1. SiGeN2O (#4): hybrid DFT (HSE06) (remark: doubtful: it includes the strain energy of another functional's geometry) energy of mixing from Si2N2O and Ge2N2O in the Cmc21 structure 2.560 meV/atom
2. BeLiAs (100) surface (#129), slab thickness = 3.7 Å: SCAN calculated smallest direct gap 1.778 eV
3. InAlScYN4 (#25): DFT (LDA) hole mass (harmonic mean over directions) 0.580 m_e
4. Mg4Sn2SiGeN8 (P1): PET-OMat-S+D3(BJ) (machine-learned potential) transverse speed of sound in a polycrystal 3.895 km/s, elastic Debye temperature 556.6 K
5. TiSiC2 (10-10) surface (#186), slab thickness = 14.0 Å: DFT-PBE (remark: doubtful: it includes the strain energy of another functional's geometry) surface energy 1.9 J/m2
6. LuAlGa2O6 (Cm): MACE-MPA-0+D3(BJ) (machine-learned potential) volume 11 Å³/atom
7. Ag2Cu2Al (R3m): EAM (force field) volume 15 Å³/atom
8. Ga2In3AlAs6 (#1): LAK (remark: doubtful: it includes the strain energy of another functional's geometry) energy of mixing from In2GaAs3 and Al2GaAs3 in the Cc structure 8.962 meV/atom
9. NiPt2Fe (110) surface (#123), slab thickness = 3.8 Å: DFT-PBE density of states within about 0.2 eV of the Fermi level 1.333 states/eV per atom, spin polarisation near the Fermi level -63.16 %, largest spin moment on one atom 3.193 μB
10. hcp Lu (0001) surface, slab thickness = 16.1 Å: r²SCAN+SOC density of states within about 0.2 eV of the Fermi level 1.949 states/eV per atom
11. H4NF (P63mc), O substituting for F, 12.5% O: r²SCAN+rVV10 calculated widest gap near the Fermi level 2.975 eV, calculated gap between filled and empty levels 1.958 eV
12. InGaP2 (P3m1), (11-20) surface, 6.1 Å film: DFT-PBEsol (remark: doubtful: it includes the strain energy of another functional's geometry) surface energy 0.7 J/m2
13. Al2CoRu (110) surface (#123), slab thickness = 4.1 Å: LDA (VWN) (remark: doubtful: it includes the strain energy of another functional's geometry) surface energy 2.7 J/m2
14. orthorhombic ZnCl2 (010) surface, slab thickness = 7.8 Å: HSE06@PBE calculated smallest direct gap 5.278 eV
15. ZrN (P63/mmc), Hf substituting for Zr, 12.5% Hf: DFT-PBEsol density of states within about 0.4 eV of the Fermi level 0.264 states/eV per atom
16. W3TaSe8 (#187): rev-vdW-DF2 (remark: doubtful) density of states within about 0.4 eV of the Fermi level 0.201 states/eV per atom
17. 15R-ZnS (11-20) surface, slab thickness = 7.7 Å: DFT-PBE surface energy 0.4 J/m2
18. zinc-blende AlAs (F-43m): DFT (LDA) volume 23 Å³/atom [measured: volume 22.67 Å³/atom (diffraction)]
19. cubic Ag2O: DFT (r2SCAN) elastic constant C11 83.67 GPa, elastic constant C12 82.32 GPa, elastic constant C44 -0.90 GPa
20. InAgKCsCl6 (#216): hybrid DFT (HSE06) calculated band gap 2.3 eV
21. ZrCl4 (#13): PBE+D3(BJ) (remark: doubtful) electron effective mass 3.10 m_e
22. NiMg (Pm-3m), (110) surface, 6.4 Å film: DFT-PBEsol surface energy 1.4 J/m2
23. Ta2AsP (Imm2), (010) surface, 6.8 Å film: PET-MAD-S 1.6 (machine-learned potential) surface energy 2.6 J/m2
24. MgGeN2 (#166), point defect C_N, substituted fraction x = 1/14: SevenNet-l3i5 (machine-learned potential) substitution energy 2.4 eV